AgAuS [I41/amd] by r2SCAN → volume 25.3 Å³ per atom
thallium oxychloride [Pmmn] by HSE06+D3 → volume 20.3 Å³ per atom
KEuCu2Te4 [P4mm] by r2SCAN → volume 27.6 Å³ per atom
CaMnTc2O6 [R3] by HSE06 → volume 12.0 Å³ per atom
rubidium hexafluoroniobate [Cmcm] by PBE → volume 30.8 Å³ per atom
Rb2AuF4 [P21/c] by PBE → volume 22.9 Å³ per atom
MnFeO3 [C2/m] by r2SCAN → volume 11.1 Å³ per atom
SrMnF6 [R-3m] by r2SCAN+U → volume 12.4 Å³ per atom
chromium(II) fluoride [P21/c] by r2SCANh → volume 13.0 Å³ per atom; vs experimental value: volume = 12.96 Å³/atom (diffraction)
TlSc2O3Cl3 [P-3m1] by r2SCAN+rVV10 → volume 17.1 Å³ per atom
AsTe [C2/m] by vdW-DF-cx → volume 27.1 Å³ per atom
RhSi [Pnma], no spin by r2SCAN → volume 13.7 Å³ per atom; vs experimental value: RhSi (P21/c): volume = 13.04 Å³/atom (diffraction)
Fr2Sr2BiAs [P21/m] by r2SCAN+rVV10 → volume 42.0 Å³ per atom
BaCuSn3 [I4mm] by PBE → volume 27.6 Å³ per atom
LiLu2TaO6 [R3] by r2SCANh → volume 12.2 Å³ per atom
InTeF7 [P1] by r2SCAN+rVV10 → volume 13.6 Å³ per atom